Computed values

At the r²SCAN+D4 level, europium iron garnet (EuIG) shows a calculated band gap of 0.20 eV. According to PBE0, skutterudite CeOs4P12 has a calculated band gap of 0.60 eV. In experiments on it, the optical gap is 0.3 eV (filled skutterudite, optical). At the PBE+D3 level, tetragonal strontium iron arsenide (SrFe2As2) (I4/mmm) shows a calculated band gap of 0.00 eV. According to HISS, Y3Sc2Al3O12 garnet (r2SCAN-optimized structure) has a calculated band gap of 7.03 eV. When it is measured, the band gap is 6.0 eV (garnet, 298 K). According to B3LYP, cubic lanthanum hexaboride (LaB6) (Pm-3m) has a calculated band gap of 0.00 eV. At the HLE17 level, CuFeS2 (I-42d) (on the r2SCAN structure) shows a calculated band gap of 0.59 eV. Experiment gives it a band gap of 0.53 eV (chalcopyrite, 298 K). According to G0W0@r²SCAN, monoclinic K2Sn2S5 (C2/c) (at the r2SCAN+rVV10 geometry) has a calculated band gap of 2.81 eV. In the lab, it shows a band gap of 2.36 eV (monoclinic). According to DFT-LDA, zinc blende boron nitride has a calculated band gap of 4.39 eV. Measurements on it find a band gap of 6.0 eV (cubic (zincblende), indirect). According to HSE06+D3, berthierite (FeSb2S4) (remark: D3 may have made this false) has a calculated band gap of 1.86 eV. According to HSE06+D3, rhombohedral antimony(III) iodide (R-3) has a calculated band gap of 2.56 eV. Experimentally, it has a band gap of 2.3 eV. At the BLYP level, AgPd(IO3)3 (P-1) (remark: it relaxed far from the starting structure) shows a calculated band gap of 1.39 eV. According to HSE06, corrected for spin-orbit coupling, trigonal platinum(IV) selenide (PtSe2) (P-3m1) (remark: it relaxed far from the starting structure) has a calculated band gap of 1.50 eV. As measured, PtSe2 (1T, P-3m1) has a band gap of 0.62 eV (film, bilayer, scanning tunneling spectroscopy). According to PBE0, monoclinic K3CdB5O10 (P21/c) (remark: it relaxed far from the starting structure) has a calculated band gap of 6.15 eV. At the DFT (r2SCAN) level, PbAlO(BO3) (Pnma) shows a calculated band gap of 3.43 eV. At the DFT (r2SCAN) level, geikielite (MgTiO3) (R-3) shows a calculated band gap of 4.06 eV. Experimentally, MgTiO3 (R-3) has a band gap of 3.7 eV (geikielite). According to r²SCANh, HgCl2 (Pnma) (on the r2SCAN+rVV10 structure) has a calculated band gap of 3.96 eV. When HgCl2 (Pnma) is measured, the band gap is 4.4 eV. According to PBE+D3, orthorhombic vanadia (Pmmn) has a calculated band gap of 1.85 eV. When it is measured, the optical gap is 2.38 eV (orthorhombic layered (Pmmn), optical reflectance). At the r²SCANh level, orthorhombic bismuth orthoniobate (BiNbO4) (Pnna) shows a calculated band gap of 4.30 eV. As measured, it has a band gap of 3.08 eV (powder, diffuse reflectance). According to DFT (r2SCAN), antifluorite disodium selenide has a calculated band gap of 2.67 eV. According to rVV10, triclinic strontium lithium aluminum nitride (LiSrAl3N4) (P-1) has a calculated band gap of 2.94 eV. Measurements on it find an optical gap of 4.7 eV. According to AM05, celestine (strontium sulphate) (Pnma) has a calculated band gap of 6.12 eV. At the evGW0 level, monoclinic Pb2Nb2O3(SeO3)4 (C2/c) (r2SCAN-optimized structure) shows a calculated band gap of 4.92 eV. In experiments on Pb2Nb2O3(SeO3)4 (monoclinic), the band gap is 3.15 eV. At the G0W0@HSE06 level, carobbiite (potassium fluoride) (r2SCAN-optimized structure) shows a calculated band gap of 11.25 eV. As measured, it has a band gap of 11.0 eV (NaCl structure, approximate value). According to HSEsol, Gd3Ga5O12 (Ia-3d) has a calculated band gap of 5.23 eV. Experiment gives Gd3Ga5O12 (Ia-3d) a band gap of 5.7 eV (garnet, 298 K). According to B3LYP, orthorhombic osmium diantimonide (OsSb2) (Pnnm) has a calculated band gap of 1.24 eV. When OsSb2 (Pnnm) is measured, the optical gap is 0.21 eV (at 298 K, by diffuse reflectance). At the PBE0 level, monoclinic potassium lead chloride (KPb2Cl5) (P21/c) (at the r2SCAN+rVV10 geometry) (remark: it relaxed far from the starting structure) shows a calculated band gap of 5.29 eV. As measured, it has a band gap of 4.79 eV (monoclinic). According to TASK, tetragonal NaInTe2 (I4/mcm) (at the r2SCAN+rVV10 geometry) has a calculated band gap of 1.43 eV. According to hybrid DFT (HSE06), K3Ta2AsSe11 (Cc) (on the r2SCAN+rVV10 structure) has a calculated band gap of 1.97 eV. At the r²SCAN0 level, pseudo-hollandite TlCr5Se8 (r2SCAN-optimized structure) shows a calculated band gap of 1.72 eV. At the r²SCAN0 level, monoclinic KAsSe2 (Cc) (at the r2SCAN+rVV10 geometry) shows a calculated band gap of 3.12 eV. At the HSE06, corrected for spin-orbit coupling level, YbAs (Fm-3m) shows a calculated band gap of 0.00 eV. In the lab, it shows a band gap of 0 eV (a metal, no gap). At the SCAN level, trigonal SrMn2As2 (P-3m1) shows a calculated band gap of 0.26 eV.